Simulation summary

formula & space group & functional & volume [Å³/atom] & experiment \\
\hline
Na2PuO4 & Pbam, no. 55 & r2SCAN+U & 13.5 & - \\
IrH2Br6 & C2/c, no. 15 & r2SCAN+rVV10 & 25.4 & - \\
alpha-cesium lead iodide & Pm-3m, no. 221 & r2SCAN+rVV10 & 49.3 & CsPbI3 (Pnma): volume 44.51 Å³/atom (295 K, diffraction) \\
Ti3Ni3GeSi2 & P-62m, no. 189 & DFT (r2SCAN) & 13.2 & - \\
ScHf7 & Immm, no. 71 & DFT (r2SCAN) & 22.7 & - \\
Sr2NiRhIn4 & Amm2 & DFT (r2SCAN) & 23.8 & - \\
Ba2Zn15Ga2 & R-3m, no. 166 & DFT (r2SCAN) & 17.6 & - \\
Ti2Zn3 & P4/m, no. 83 & DFT (r2SCAN) & 15.1 & - \\